Formula  Space group  Case  Theory  V/N [Å³/atom]  measured
Li₂IrGa  F4̄3m  -  rev-vdW-DF2  13  Li2IrGa (Fm-3m): volume 13.77 Å³/atom (diffraction)
As₃GaN₄  P3m1  -  optB88-vdW  16  -
Nb₃ReS₄Se₄  P3m1  +2% (0001) biaxial strain  PBE+D3(BJ)  20  -
M'-type YTaO₄  -  -  PET-OMAD-S (machine-learned potential)  12  volume 12.22 Å³/atom (diffraction)
rutile CoF₂  -  -  PET-OMat-S (machine-learned potential)  12  volume 11.69 Å³/atom (diffraction)
ordered CsPbCl₁.₅Br₁.₅  P4̄m2  -  GGA-PBEsol  38  -
Y₃Sc₂BN₆  P2/m  -  PET-OMat-S (machine-learned potential)  13  -
AgCuAs2Se2  Pmn21  -  PBE+D3(BJ)  23  -
GeSi2O6  C222  -1% uniaxial strain along [100]  PET-OMat-S+D3(BJ) (machine-learned potential)  15  -
Co₆PtNi  P6̄m2  -  PET-OMat-S (machine-learned potential)  12  -
ScBiMn₂O₆  R3  -  GGA-PBEsol  11  -
Pt₅Pd₂NiSi₈  Pm  ε_[010] = +1.2%, uniaxial  PET-OMat-S (machine-learned potential)  15  -